Benchmark for fluorite-type AmO2

### Bulk modulus
| source | value | notes |
|---|---|---|
| r²SCAN | 192 GPa | calculated |
| measured | 205 GPa | - |

### Volume
| source | value | notes |
|---|---|---|
| PBEsol+U | 13.1 Å³/atom | calculated |
| LDA+U | 12.73 Å³/atom | calculated |
| HSE06 | 12.94 Å³/atom | calculated |
| r²SCAN-L | 13 Å³/atom | calculated |
| PBEsol | 12.54 Å³/atom | calculated |
| r²SCAN | 12.93 Å³/atom | calculated |
| HSE12 | 12.93 Å³/atom | calculated |
| measured | 12.95 Å³/atom | diffraction |